Task: estimate the PBE result for YScNi₂(110) [#225] (without spin polarization).
Answer: specific surface energy 1.11 J/m2

Task: estimate the rev-vdW-DF2 result for Ba₂AuI₂ [#166].
Answer: atomic volume 44.9 A^3/atom

Q: What does r2SCAN give for LuNi₄Sn [#216]?
A: The magnetization M is 0.00 μ_B/atom.

Task: estimate the r2SCAN result for MgGaF₃ [#160].
Answer: theoretical minimum direct band gap 4.21 eV

Q: What does PBE give for BaTh2Pt3 [Cmcm]?
A: The D_calc is 12.19 g/cm3, the energy above the convex hull of competing phases is -3 meV/atom, the E_coh is 6.25 eV atom⁻¹ and the D(EF) is 0.80 per eV per atom.

Q: What does HSE06+TS (on r2SCAN+D4's structures) give for B₂S₂O₉ [#5] (scheme: MBD, parts: layers)?
A: The interlayer binding energy at the HSE06+TS level is 13.0 meV Å⁻².

Measurements on ZnTe (F-43m) find a band gap of 2.26 eV (298 K).
Q: What does HSE06 give for zinc-blende ZnTe?
A: The theoretical band gap Eg is 2.32 eV.

Q: What does r2SCAN give for BaBe₄Si₃(103) [#123] (remark: perhaps lowered by a distortion)?
A: The specific surface energy is 0.61 J/m2.

Q: What does r2SCAN give for SrLaCu₄ [#191]?
A: The formation energy per atom is -0.11 eV atom⁻¹.

Q: What does r2SCAN+rVV10 give for MgCd3Cl8 [P-3m1]?
A: The atomic volume is 24.1 A^3/atom.

Q: What does r2SCAN give for PbThI₆ [#163]?
A: The atomic volume is 46.4 A^3/atom.

Task: estimate the r2SCAN broken-symmetry total energies result for NV⁻ (cap: Ge) in 3C-SiC (¹³C: 1.8%, ²⁹Si: 1.8%) at strain ε = (+1, +1, 0)%.
Answer: energy of the S = 0 state relative to the S = 1 state 0.17 eV

Task: estimate the r2SCAN result for CsAg(NO₃)₂ [#12].
Answer: D_calc 3.86 g/cm3, energy above the convex hull of competing phases -6 meV/atom and E_coh 3.71 eV atom⁻¹

Q: What does HSE06 give for NaZnP [#129]?
A: The theoretical band gap Eg is 1.78 eV.

Measurements on TiPt (Pm-3m) find a volume of 16.26 Å³/atom (diffraction).
Q: What does r2SCAN+rVV10 give for B2 TiPt [#221]?
A: The atomic volume is 15.6 A^3/atom.

Q: What does r2SCAN+rVV10 give for Sr₃Al₂O₅Cl₂ [#139]?
A: The magnetization M is 0.00 μ_B/atom.

Q: What does r2SCAN give for TmScS3 [R-3] (remark: 4f moments left out)?
A: The magnetization M is 0.00 μ_B/atom.

Q: What does r2SCAN+rVV10 give for TlGeF₇ [#10]?
A: The theoretical band gap Eg is 2.72 eV.

Q: What does PBE give for the F–Si–Si–Cl surface dimer?
A: The E_strain + E_steric is 0.22 eV per dimer and the IP is 5.97 eV.

Q: What does r2SCAN+rVV10 give for a (001) slab of La₂O₂Te (lanthanum oxytelluride) [#139] (remark: may be polar)?
A: The specific surface energy is 1.78 J/m2.

Q: What does r2SCAN+rVV10 give for LiMgCl₃ [#11]?
A: The formation energy per atom is -2.17 eV atom⁻¹.

Task: estimate the VASP (PBEsol with hybrid band edges) result for Ga-doped Ge with a doping level of 10^20.08 cm⁻³ and a growth temperature of 825 °C.
Answer: decimal logarithm of the hole number density per cubic centimetre 20.08, acceptor ionization energy EA 0.00817 eV, log10 of the compensating charge density in cm⁻³ 13.26 and dopant supersaturation -0.356 eV

Q: What does r2SCAN+rVV10 give for Na2BaPbS4 [I-42m]?
A: The D_calc is 4.04 g/cm3 and the E_coh is 3.73 eV atom⁻¹.

Q: What does r2SCAN give for LaRu₂BeGa₂ [#123]?
A: The theoretical band gap Eg is 0.00 eV.

Task: estimate the r2SCAN result for NbAu₂(101̄1) [#191].
Answer: specific surface energy 1.67 J/m2

Q: What does PBE give for the (010) surface of CsIr [Cmcm]?
A: The vacuum work function is 1.63 eV.

Q: What does r2SCAN+rVV10 give for BaGe₂H(112̄0) [#156]?
A: The specific surface energy is 0.50 J/m2.

Task: estimate the DFT code (r2SCAN, Freysoldt) result for the S center in Al₄₅In₃N₄₈.
Answer: (+/−) transition level depth 0.0672 eV, effective Hubbard U of the defect -0.0329 eV and photoionisation energy 1.04 eV

Task: estimate the r2SCAN result for wurtzite beryllium telluride.
Answer: formation energy per atom -0.46 eV atom⁻¹

Q: What does r2SCAN give for LiReAl [P4/nmm]?
A: The magnetization M is 0.00 μ_B/atom.

Task: estimate the PBE result for Li₂SrGe(111) [#59].
Answer: specific surface energy 0.61 J/m2

Task: estimate the VASP (PBE) result for In in Ir at 360 °C and +0.6 GPa (remark: positive pressure is hydrostatic tension).
Answer: E_bind(sol–vac) 0.290 eV, solute–vacancy exchange migration energy Em 0.640 eV, solute-induced relaxation volume 4.96 Å³ and log₁₀ solute diffusivity (cm²/s) -29.41